Simulation summary

- ScAl5N6 (scandium aluminum nitride) (P3m1): PBEsol enthalpy of formation -1.51 eV atom⁻¹
- LiCu3O2 (P2): r2SCAN average Li-site bond length (2 nearest neighbors) 1.813 Å
- Fe2TaGe (iron tantalum germanide) (Fm-3m): WC net magnetic moment μ 0.25 μB/atom
- MoIrGeSi (Cmmm): SevenNet-l3i5 (machine-learned potential) (remark: without LO-TO splitting) maximum zone-center phonon frequency (no LO-TO splitting) 383 1/cm
- intermetallic Mn2CoPt (P4/mmm): PBEsol spin polarisation near the Fermi level 33.36 %, highest phonon frequency at q = 0 for the cell used in the calculation 286.8 1/cm, max. atomic spin moment m_s 1.497 Bohr magnetons, excess enthalpy over a mechanical mixture of Pm-3m Co3Pt and Pm-3m Mn3Pt -5.050 meV per atom
- zinc-blende MgSe (F-43m): r2SCAN (remark: without LO-TO splitting) maximum zone-center phonon frequency (no LO-TO splitting) 273 1/cm
- ordered In0.25Al0.75N (R3m): PET-MAD-S 1.6+D3(BJ) (machine-learned potential) volume 11.6 A^3/atom
- intermetallic FeNiPt8 (P2/m): optB86b-vdW density of electronic states g(E) within roughly 0.4 eV on either side of the Fermi level 1.217 states/eV per atom, spin polarisation near the Fermi level -10.54 %, max. atomic spin moment m_s 3.003 Bohr magnetons
- intermetallic WTi (Fd-3m): HSE06 (remark: doubtful: it includes the strain energy of another functional's geometry) enthalpy of formation 0.03 eV atom⁻¹
- Ca5MgGe2O2 (Imm2): LDA (remark: doubtful: the cell and its end members may not have kept one structure) excess enthalpy over a mechanical mixture of Imma Ca3GeO and Imma Mg3GeO 4.156 meV per atom
- Sr2BN2Cl (R-3m): revTPSS enthalpy of formation -1.50 eV atom⁻¹
- ordered Ca3Mg0.5Cd1.5In (I4mm): r2SCAN+D3(BJ) enthalpy of formation -0.41 eV atom⁻¹
- Sc2SbSe (P4/mmm): r2SCAN phonon resistivity ρ_ph perpendicular to c at room temperature 38.17 uOhm cm, e-ph resistivity at room temperature (I ∥ c) 30.32 uOhm cm, electron-phonon coupling parameter 0.420, electron MFP at room temperature 5.227 nm
- ordered Sn0.75Si0.25O2 (Immm): AM05 calculated energy gap 1.59 eV
- anatase TiO2 (I41/amd), +2% biaxial strain parallel to (100): PET-MAD-S 1.6 (machine-learned potential) directionally averaged lattice thermal conductivity κ_L at room temperature 6.370 W/m-K, lattice thermal conductivity perpendicular to the c axis at room temperature 7.528 W/m-K, lattice thermal conductivity in the c direction at room temperature 4.054 W/m-K, directionally averaged lattice thermal conductivity at room temperature without isotope scattering 6.382 W/m-K; vs experiment: TiO2 (I41/amd): thermal conductivity 13.9 W/(m K) (film, 345 nm, in the basal plane, 295 K, beam-offset time-domain thermoreflectance), thermal conductivity 4.3 W/(m K) (film, 345 nm, along c, 295 K, time-domain thermoreflectance); TiO2 (anatase, I41/amd): thermal conductivity 5.7 W/(m K) (300 nm polycrystalline sputtered film, through-thickness, electrical conductivity below 3 S/m, pulsed light heating thermoreflectance)
- intermetallic NbPt (P4/mmm): PBEsol+DMFT largest persistent d-electron local moment in the paramagnet 0.086 Bohr magnetons, highest instantaneous on-site magnetic moment of the d electrons 1.725 Bohr magnetons, quasiparticle mass renormalization 1.078
- Rb2Cs2OBr2 (I4/mmm): PBEsol enthalpy of formation -1.48 eV atom⁻¹
- Ba5Sb2OS (P4/mmm): r2SCAN (remark: without LO-TO splitting) maximum zone-center phonon frequency (no LO-TO splitting) 258 1/cm
- KCd2InSe4 (potassium cadmium indium selenide) (I-42m): r2SCAN lowest optical phonon frequency at Γ (imaginary shown as negative) 40.81 1/cm
- SnPbSi (tin lead silicide) (P3m1), constrained to the SnGeSi lattice: v2-sregTM calculated energy gap 0.00 eV
- Sr3InO (strontium indium oxide) (Pm-3m): r2SCAN (remark: without LO-TO splitting) maximum zone-center phonon frequency (no LO-TO splitting) 229 1/cm
- ZnInGaTe2S2 (P1): r2SCAN electron band mass 0.17 mₑ
- ordered Ba0.5Sr0.5PtGaSn2 (Amm2): AM05 volume 24.1 A^3/atom
- CsCdGaCl6 (cesium cadmium gallium chloride) (P312): PBEsol+D3(BJ) enthalpy of formation -1.45 eV atom⁻¹
- Cu, +1.5% biaxial strain parallel to (110): PET-OMat-S (machine-learned potential) energy relative to the unstrained structure 3.930 meV per atom, half-trace of the in-plane stress tensor (compression negative) 3.497 GPa
- SrSc2O4 (strontium scandium oxide) (Ama2), +1% biaxial strain parallel to (010): r2SCAN lowest optical phonon frequency at Γ (imaginary shown as negative) -46.36 1/cm, mean high-frequency relative permittivity 3.249, n_∞ (orientational average) 1.803
- MgPd2Ag (P4/mmm), on the lattice of MgPd2Zn: HSE12s calculated energy gap 0.00 eV
- WPtCu (P-6m2): r2SCAN enthalpy of formation -0.05 eV atom⁻¹
- intermetallic Ti3MoRu2 (P4/mmm): r2SCAN+SOC density of electronic states g(E) within roughly 0.4 eV on either side of the Fermi level 0.651 states/eV per atom
- Nb2B (niobium boride) (R-3m), constrained to the Zr2B lattice: r2SCAN+rVV10+SOC density of electronic states g(E) within roughly 0.2 eV on either side of the Fermi level 1.118 states/eV per atom
- intermetallic LaAg2Al2 (I4/mmm): PET-MAD-S 1.6 (machine-learned potential) (remark: doubtful: it relaxed to a cell whose proportions differ from the given one's by over 8%) enthalpy of formation -0.39 eV atom⁻¹
- Sr2IrCoSi2 (strontium iridium cobalt silicide) (P-4m2): r2SCAN density of electronic states g(E) within roughly 0.2 eV on either side of the Fermi level 0.500 states/eV per atom